First-principles data

With HSEsol, we obtain for Hf2Pt2InSb in #122 a calculated VBM–CBM gap of 1.2 eV.
Calculations on ordered Hf0.25Zr1.75N in #156 with r²SCAN yield a calculated VBM–CBM gap of 0.0 eV.
With HSE12s, we obtain for In3CuAl3Ge2 in P-62m a calculated VBM–CBM gap of 0.0 eV.
Calculations on the (001) TaMo surface in #47 (11.4 Å film) with LDA yield a calculated VBM–CBM gap of 0.0 eV.
Calculations on the (010) surface of Al2AsSb in Pmc21 (14.4 Å film) with HSE yield a calculated VBM–CBM gap of 1.3 eV.
With GGA-PBEsol, we obtain for a (110) film of NbO (about 10 Å thick, with W for the outermost Nb) a calculated VBM–CBM gap of 0.0 eV.
With r2SCAN+rVV10, we obtain for the (110) surface of Ag4Cu in P4/mmm (8.0 Å film) a calculated VBM–CBM gap of 0.0 eV.
Calculations on the (100) Rb2MgHF3 surface in #71 (10.1 Å film) with HISS+SOC yield a calculated VBM–CBM gap of 5.1 eV.
Calculations on Pb6Sn6S8Te3Se in #8 with MS-B86bl (remark: doubtful: the gap is so narrow that the bands may be crossed or inverted) yield a calculated VBM–CBM gap of 0.0 eV.
With HSE, we obtain for the (10-10) AuZn5 surface in #189 (8.2 Å film) a calculated VBM–CBM gap of 0.0 eV.
Calculations on the (001) surface of KBH4 in P42/nmc (9.8 Å film) with MS2 yield a calculated VBM–CBM gap of 6.4 eV.
Calculations on tetragonal SrTiO3 in I4/mcm with QSGW yield a calculated VBM–CBM gap of 4.1 eV. Measurements on it find a band gap of 3.22 eV (perovskite, single crystal, 8 K, photoluminescence).